DFT results

HSE gives BaSrZnTeO6 (F-43m) a calculated energy band gap of 2.9 eV.

PBEsol (on a learned potential's structures, which DFT didn't relax again where its forces were small, with any size correction from that potential's own relaxations) predicts that forsterite (Mg2SiO4) (ion: H, by: interstitial, directions: 1) has an E_m (H_i, lowest-barrier path) of 0.146 eV.

HSE predicts that double perovskite Sr2ZnWO6 (P21/c) has a formation enthalpy of -2.5 eV/atom.

r2SCAN+rVV10 gives W(N3)6(0001) surface (P-3) (remark: perhaps lowered by a distortion) a surface energy γ of 0.1 J m⁻².

r²SCAN predicts that AlI3Cl6 (C2/c) has an atomic volume of 35 Å³ per atom. When AlI3Cl6 (C2/c) is measured, the volume is 32.59 Å³/atom (diffraction).

HSE predicts that monoclinic HfO2 has a calculated energy band gap of 5.7 eV. When it is measured, the band gap is 5.31 eV (monoclinic, powder, 300 K, diffuse reflectance).

DD-RSH-CAM gives La4Ti3O12 (R-3) a calculated E_g (DD-RSH-CAM) of 5.48 eV. In experiments on it, the band gap is 3.95 eV (powder, diffuse reflectance onset).

r²SCAN gives Ti6CN (C2) an atomic volume of 14 Å³ per atom.

r²SCAN gives YFe4P2 (P42/mnm) a formation enthalpy of -0.6 eV/atom.

r2SCAN+rVV10 predicts that Rb3NaW2O8 (P-3m1) has an incompressibility of 33 GPa.

HSEsol predicts that TeO2 (P212121) has a formation enthalpy of -1.0 eV/atom. Experimentally, TeO2 (P41212) has a formation enthalpy of -322.6 kJ/mol (298 K).

r²SCAN predicts that Ta63WN64 (Fmmm) has a crystal density of 15.08 g/cm^3, an energy relative to competing phases of 370 meV atom⁻¹, a cohesion energy of 7.35 eV/atom and a D(E_F) of 0.28 per eV per atom.

RPBE predicts that Hf5Ru3(001) surface (P4/mmm) (remark: on the second side of (001), C next to Hf and Ru, O to Hf) has a DFT-RPBE CO dissociation barrier relative to the adsorbed molecule of 0.14 eV and a RPBE transition-state energy for CO dissociation of -3.25 eV.

r2SCAN+rVV10 predicts that Co2VSe3 (P21/m) has a net spin moment of 0.0 μB/atom.

r²SCAN gives PbMgO3 (R3c) an incompressibility of 135 GPa.

r2SCAN+rVV10 gives Sr2(CN2)F2(310) surface (Cmce) a surface energy γ of 0.8 J m⁻².